First-principles data

DFT-r2SCAN predicts that CuZnAsF (P3m1, trigonal) (at a pressure of 6 GPa) has a density of states within about 0.2 eV of the Fermi level of 0.244 states/eV per atom and a mean Fermi velocity of 6.928 10⁵ m/s.
DFT (LDA) predicts that PbZnBiI (P-6m2, hexagonal) has a density of states within about 0.2 eV of the Fermi level of 0.273 states/eV per atom.
DFT-PBEsol gives Pd2Ni2AuIn5 (Pm) (remark: doubtful) a density of states within about 0.2 eV of the Fermi level of 0.406 states/eV per atom.
DFT-PBE predicts that Nb<sub>2</sub>CS (P6<sub>3</sub>/mmc, hexagonal) (keeping the Zr<sub>2</sub>CS lattice) has a density of states within about 0.2 eV of the Fermi level of 0.480 states/eV per atom.
DFT (LDA) gives CuPdNiGa (F-43m, cubic) (at a pressure of 2.5 GPa) a density of states within about 0.2 eV of the Fermi level of 0.499 states/eV per atom and a mean Fermi velocity of 5.841 10⁵ m/s.
DFT-PBE gives Pd<sub>2</sub>GeSi (Pmc2<sub>1</sub>, orthorhombic) (applied [001]–[100] shear of +5.4%) a density of states within about 0.2 eV of the Fermi level of 0.288 states/eV per atom.
rSCAN predicts that AuB3P3 (Pm) has a density of states within about 0.2 eV of the Fermi level of 0.154 states/eV per atom.
DFT-PBEsol predicts that SiSn (R3m, rhombohedral) (applied [1-100]–[11-20] shear of +1.8%) has a density of states within about 0.2 eV of the Fermi level of 0.104 states/eV per atom and a shear stress of 0.436 GPa.
PBE+D3(BJ) gives 1T-PtSe<sub>2</sub> (P-3m1, trigonal) ((0001)-plane biaxial strain: -3%) a density of states within about 0.2 eV of the Fermi level of 0.246 states/eV per atom, a mean Fermi velocity of 4.423 10⁵ m/s, an energy relative to the unstrained cell of 22.01 meV/atom and a mean in-plane stress, positive in tension of -5.854 GPa.
rVV10 predicts that HfTi<sub>3</sub>CN<sub>3</sub> (Amm2, orthorhombic) (keeping the HfZr<sub>3</sub>CN<sub>3</sub> lattice) has a density of states within about 0.2 eV of the Fermi level of 0.451 states/eV per atom.
DFT (LDA) predicts that CaCdSn<sub>2</sub> (P4/mmm, tetragonal) ((001)-plane biaxial strain: -1.2%) has a density of states within about 0.2 eV of the Fermi level of 0.425 states/eV per atom.
DFT-PBEsol gives WMoN<sub>2</sub> (P6<sub>3</sub>/mmc, hexagonal) ((0001)-plane biaxial strain: +1.5%) a density of states within about 0.2 eV of the Fermi level of 0.361 states/eV per atom, an energy relative to the unstrained cell of 10.05 meV/atom and a mean in-plane stress, positive in tension of 10.71 GPa.
DFT-PBE gives TaCu (Cmmm, orthorhombic) (keeping the TaAg lattice) a density of states within about 0.2 eV of the Fermi level of 0.765 states/eV per atom and a mean Fermi velocity of 5.133 10⁵ m/s.
DFT-r2SCAN predicts that InGaNSb (Cm) has a density of states within about 0.2 eV of the Fermi level of 0.310 states/eV per atom and a mean Fermi velocity of 6.502 10⁵ m/s.
DFT-r2SCAN predicts that CaCu<sub>2</sub>Ge<sub>2</sub> (I4/mmm, tetragonal) has a density of states within about 0.2 eV of the Fermi level of 0.290 states/eV per atom.
DFT-PBEsol predicts that Fe<sub>2</sub>CoNi (P4/mmm, tetragonal) (+1% strain applied along the [001] axis) has a density of states within about 0.2 eV of the Fermi level of 1.199 states/eV per atom, a mean Fermi velocity of 2.285 10⁵ m/s, a spin polarisation near the Fermi level of -76.19 %, a largest spin moment on one atom of 2.667 μB, an energy relative to the unstrained cell of 0.208 meV/atom and a uniaxial stress, positive in tension of 0.661 GPa.
WC gives PdMg (P4/mmm, tetragonal) a density of states within about 0.2 eV of the Fermi level of 0.284 states/eV per atom, a mean Fermi velocity of 8.308 10⁵ m/s, a shear modulus (Hill average) of 36.23 GPa, a Young's modulus (Hill average) of 97.33 GPa, an elastic constant C11 of 137.2 GPa and an elastic constant C12 of 76.33 GPa.
DFT-PBEsol gives face-centered cubic Co a density of states within about 0.2 eV of the Fermi level of 1.145 states/eV per atom, a mean Fermi velocity of 3.772 10⁵ m/s, a spin polarisation near the Fermi level of -73.97 %, a shear modulus (Hill average) of 111.4 GPa, a Young's modulus (Hill average) of 287.6 GPa and an elastic constant C11 of 317.3 GPa. In the lab, Co (Fm-3m) shows a Young's modulus of 199.7 GPa (β (fcc), 298 K) and a C11 of 225 GPa (298 K). In the lab, Co (P63/mmc) shows a shear modulus of 78 GPa.
AM05 gives W3Mo (P2/m) (-1.6% biaxial strain in the (100) plane) a density of states within about 0.2 eV of the Fermi level of 0.485 states/eV per atom and a mean Fermi velocity of 7.472 10⁵ m/s.
DFT-PBEsol predicts that hexagonal Pd<sub>2</sub>Si has a density of states within about 0.2 eV of the Fermi level of 0.204 states/eV per atom.
vdW-DF predicts that Pt<sub>2</sub>GeSi (Pmn2<sub>1</sub>, orthorhombic) ((010)-plane biaxial strain: +0.5%) has a density of states within about 0.2 eV of the Fermi level of 0.234 states/eV per atom.
DFT (LDA) predicts that TiVS<sub>4</sub> (P-3m1, trigonal) ((0001) biaxial strain, ε<sub>∥</sub> = -2.4%, ε<sub>⊥</sub> = 0) has a density of states within about 0.2 eV of the Fermi level of 0.544 states/eV per atom, a spin polarisation near the Fermi level of 2.67 % and a largest spin moment on one atom of 0.212 μB.
DFT-PBEsol predicts that PtIr (P-3m1, trigonal) has a density of states within about 0.2 eV of the Fermi level of 1.295 states/eV per atom, a mean Fermi velocity of 4.030 10⁵ m/s, a Drude plasma energy (mean over directions) of 7.225 eV, a Drude plasma energy (in the basal plane) of 7.545 eV, a Drude plasma energy (along c) of 6.537 eV and a resistivity times mean free path, ρλ (mean over directions) of 5.198 10⁻¹⁶ Ω m².
DFT-PBEsol gives RuMoCN (P-6m2, hexagonal) (at a pressure of 2 GPa) a density of states within about 0.2 eV of the Fermi level of 0.678 states/eV per atom.
DFT-PBEsol predicts that B1 InN ((001)-plane biaxial strain: +1.5%) (remark: doubtful) has a density of states within about 0.2 eV of the Fermi level of 0.014 states/eV per atom.
LAK predicts that Al3N2As (P3m1) has a density of states within about 0.2 eV of the Fermi level of 0.116 states/eV per atom.
DFT-PBE predicts that AuCu3-type ScIn<sub>3</sub> (Pm-3m, cubic) has a density of states within about 0.2 eV of the Fermi level of 0.523 states/eV per atom.
PBEsol+U predicts that CuInO2 (P3m1) (-2.25% biaxial strain in the (0001) plane) has a density of states within about 0.2 eV of the Fermi level of 0.378 states/eV per atom and a mean Fermi velocity of 1.892 10⁵ m/s.
DFT-PBE predicts that TiPdSi<sub>2</sub> (P2<sub>1</sub>/m, monoclinic) (applied [001]–[010] shear of +2.4%) has a density of states within about 0.2 eV of the Fermi level of 0.330 states/eV per atom.
DFT-PBE predicts that CuCo<sub>2</sub>InO<sub>4</sub> (C2/m, monoclinic) ((001)-plane biaxial strain: +1%) has a density of states within about 0.2 eV of the Fermi level of 0.458 states/eV per atom, an energy relative to the unstrained cell of 2.030 meV/atom and a mean in-plane stress, positive in tension of 2.389 GPa.
DFT-PBEsol predicts that AuGa<sub>2</sub> (Fm-3m, cubic) has a density of states within about 0.2 eV of the Fermi level of 0.304 states/eV per atom and a mean Fermi velocity of 11.32 10⁵ m/s.
DFT-r2SCAN gives ZnRh (Pm-3m, cubic) a density of states within about 0.2 eV of the Fermi level of 0.590 states/eV per atom and a mean Fermi velocity of 5.989 10⁵ m/s.